Computed values

r2SCAN meta-GGA predicts that Mo on the Ge site (Mo_Ge) in GeBi₄Te₇ [P3̄m1] (site fraction 1/4) (remark: doubtful: the moment doesn't fit the electron count, so bands are partly filled on this k-mesh) has a calculated widest gap near the Fermi level of 0.727 eV and a calculated gap between filled and empty levels of 0.000 eV. Experiment gives undoped GeBi4Te7 (P-3m1) a band gap of 0.22 eV (0 K).
mTASK gives a neutral O interstitial in Al7As5Sb2 [I-4m2] (28-atom cell) a calculated widest gap near the Fermi level of 1.378 eV and a calculated gap between filled and empty levels of 1.378 eV.
HSE06 hybrid DFT predicts that a neutral Ga monovacancy (V_Ga) in gallium aluminum antimonide (Ga₂AlSb₃) [Cm] (36-atom simulation cell) has a calculated widest gap near the Fermi level of 0.749 eV and a calculated gap between filled and empty levels of 0.000 eV.
GGA-PBEsol gives monoclinic TaBiBa₂O₆ a calculated widest gap near the Fermi level of 2.367 eV and a calculated gap between filled and empty levels of 2.367 eV. When TaBiBa2O6 (R-3) is measured, the band gap is 3.2 eV (film, 40 nm, optical absorption).
HSE06 hybrid DFT gives Co on the Mg site (Co_Mg) in antifluorite magnesium germanide [Fm3̄m] (site fraction 1/32) a calculated widest gap near the Fermi level of 0.424 eV, a calculated gap between filled and empty levels of 0.424 eV, a net spin moment of the cell of 3 μB and a largest spin moment on one atom of 2.509 μB. As measured, undoped Mg2Ge (antifluorite, Fm-3m) has a band gap of 0.54 eV (298 K).
r2SCAN+rVV10 gives neutral antisite Se on the Pb sublattice (Se_Pb) in a sheet of lead tin selenide (PbSnSe₂) (36-atom simulation cell) a calculated widest gap near the Fermi level of 0.891 eV and a calculated gap between filled and empty levels of 0.891 eV.
DD-r2SCANH gives potassium lithium thorium sulfide (K₂Li₂ThS₄) [C2/m] a calculated widest gap near the Fermi level of 4.509 eV and a calculated gap between filled and empty levels of 4.509 eV.
DD-r2SCANH gives neutral antisite Al on the Ga sublattice (Al_Ga) (next to 4 As) in Al₃Ga₂PAs₄ [Imm2] (30-atom simulation cell) a calculated widest gap near the Fermi level of 2.288 eV and a calculated gap between filled and empty levels of 2.288 eV.
HSE06 hybrid DFT predicts that As on the Ti site (As_Ti) in baddeleyite-type titania [P2₁/c] (12.5% As doping) (remark: doubtful: a missing or small moment may come from starting with too little spin, or none) has a calculated widest gap near the Fermi level of 2.514 eV, a calculated gap between filled and empty levels of 0.000 eV, a net spin moment of the cell of 0.000 μB and a largest spin moment on one atom of 0.000 μB. Experimentally, undoped TiO2 (anatase, I41/amd) has a band gap of 3.2 eV.
HSE06 hybrid DFT gives As on the N site (As_N) (site 2 of 8) in indium gallium aluminum nitride (In₅Ga₂AlN₈) [P3m1] (site fraction 1/24) a calculated widest gap near the Fermi level of 0.395 eV and a calculated gap between filled and empty levels of 0.395 eV.
DD-r2SCANH gives a neutral H interstitial (Hᵢ) in UBaSi₂O₈ [Cmcm] (24-atom simulation cell) a calculated widest gap near the Fermi level of 5.470 eV, a calculated gap between filled and empty levels of 5.470 eV and a net spin moment of the cell of 1 μB.
BLYP predicts that a neutral Sb vacancy in ScZn2SbO6 [R3] (40-atom cell) has a calculated widest gap near the Fermi level of 2.377 eV and a calculated gap between filled and empty levels of 0.000 eV.
HSE06 hybrid DFT predicts that a neutral Li interstitial in Hg3Zn5SSe7 [Pm] (32-atom cell) has a calculated widest gap near the Fermi level of 1.099 eV and a calculated gap between filled and empty levels of 0.000 eV.
HISS gives barium hafnium sulfide [R3̄c] a calculated widest gap near the Fermi level of 2.394 eV and a calculated gap between filled and empty levels of 2.394 eV.
DSH predicts that Ge substituting for As (site 3 of 4) in InAl4PAs4 [R3m] (1 in 16) (remark: doubtful: the k-mesh, or the interpolation on it, may be too coarse) has a calculated widest gap near the Fermi level of 1.227 eV, a net spin moment of the cell of 0.000 μB and a largest spin moment on one atom of 0.000 μB.
DD-r2SCANH predicts that F on the O site (F_O) (site 2 of 3) in TaRbP₂O₈ [C2/m] (site fraction 1/24) (remark: doubtful: a hybrid seldom loses a moment, so this one has probably kept a false state from its start) has a calculated widest gap near the Fermi level of 5.709 eV, a calculated gap between filled and empty levels of 0.000 eV, a net spin moment of the cell of 0.000 μB and a largest spin moment on one atom of 0.219 μB.